Computed values

Compound & Space group & Theory & Longitudinal sound velocity v$_l$ (polycrystalline) [km/s] & Isotropic aggregate V$_S$ [km/s] & Debye temperature from elastic constants [K] & experiment \\
\hline
BeZnCdTe3 & Cc & DFT-PBEsol & 3.761 & 2.026 & 222.8 & - \\
Al$_5$SbPAs$_3$ & #8 & PET-MAD-S 1.6 (machine-learned potential) & 5.689 & 3.269 & 376.8 & - \\
beta-PbF$_2$ & - & DFT-PBEsol & 3.711 & 1.740 & 226.5 & longitudinal speed of sound 3.431 km/s (fluorite, 300 K, Hill average of single-crystal elastic constants, ultrasonic pulse), transverse speed of sound 1.717 km/s (fluorite, 300 K, Hill average of single-crystal elastic constants, ultrasonic pulse), Debye temperature 218 K (β) \\
In$_2$GaAlSbAs$_3$ & Cm, monoclinic & PET-OMAD-S (machine-learned potential) & 4.189 & 2.300 & 254.7 & - \\
Sn3SiC4 & P-43m & PET-MAD-S 1.6 (machine-learned potential) & 6.930 & 4.089 & 553.6 & - \\
Al2In2P2AsSb & Pmm2 & r2SCAN+D3(BJ)-ATM & 5.124 & 2.841 & 320.6 & - \\
diamond cubic Si & Fd-3m & DFT-PBE & 8.698 & 5.243 & 631.3 & longitudinal speed of sound 8490 m/s (typical value), transverse speed of sound 5.84 km/s, Debye temperature 645 K (compiled low-temperature limit) \\
rocksalt YN & - & DFT-PBE & 7.442 & 4.570 & 612.4 & - \\
rock-salt NaCl & Fm-3m & PET-OMat-S (machine-learned potential) & 4.532 & 2.647 & 307.0 & longitudinal speed of sound 4780 m/s, or 4.78 km/s, transverse speed of sound 2.58 km/s (halite), Debye temperature 321 K (from elastic constants at 4.2 K) \\
SiGe$_5$C$_6$ & #157 & GFN1-xTB (tight binding) & 7.564 & 4.428 & 627.2 & - \\
In4GaSb4As & Imm2 & SevenNet-0 (machine-learned potential) & 3.208 & 1.564 & 161.9 & - \\
Ge$_5$C$_3$ & #215 & GFN1-xTB (tight binding) & 6.269 & 3.572 & 476.0 & - \\
zincblende CdS & #216 & DFT-PBEsol & 4.192 & 1.894 & 218.0 & CdS (hexagonal, point group 6mm, P63mc): transverse speed of sound 1800 m/s (single crystal, shear mode); CdS (wurtzite, P63mc): longitudinal speed of sound 4.24 km/s, Debye temperature 219 K (0 K) \\
AlIn$_2$PAs$_2$ & #8 & DFT-PBE & 4.670 & 2.622 & 292.0 & - \\
In2GaAlSb4 & Cm & SevenNet-l3i5+D3(BJ) (machine-learned potential) & 3.447 & 1.653 & 174.8 & - \\
PtRbCsCl$_6$ & #216 & DFT-PBE & 2.150 & 1.205 & 126.7 & - \\
ordered SiTe$_{0.5}$S$_{1.5}$ & #5 & DFT-PBE & 3.804 & 2.310 & 254.9 & - \\
NiVSi & #216 & MACE-MPA-0 (machine-learned potential) & 6.693 & 3.314 & 462.6 & - \\
Ga$_3$InAl$_2$Sb$_6$ & #157 & MACE-MPA-0 (machine-learned potential) & 4.032 & 2.199 & 233.0 & - \\
InAlS$_3$ & #161 & r2SCAN+rVV10 & 6.053 & 3.210 & 397.8 & - \\
Cu$_4$Sc$_3$Y & #229 & DFT-r2SCAN & 5.163 & 2.817 & 357.6 & - \\
Ga$_3$BP$_4$ & #215 & SevenNet-0 (machine-learned potential) & 5.803 & 3.044 & 386.1 & - \\
cubic perovskite SnBaO$_3$ & - & DFT-PBE & 6.096 & 3.689 & 492.9 & longitudinal speed of sound 6.37 km/s (at 95% of full density, at room temperature, by ultrasonic pulse-echo, on a polycrystal), transverse speed of sound 3.814 km/s (cubic, ceramic, ultrasonic pulse-echo), Debye temperature 522 K (cubic, ceramic, from elastic constants, about 95% dense, ultrasonic pulse-echo) \\
ordered In$_{0.25}$Ga$_{0.75}$Sb & #215 & MACE-MPA-0 (machine-learned potential) & 3.811 & 2.072 & 218.2 & - \\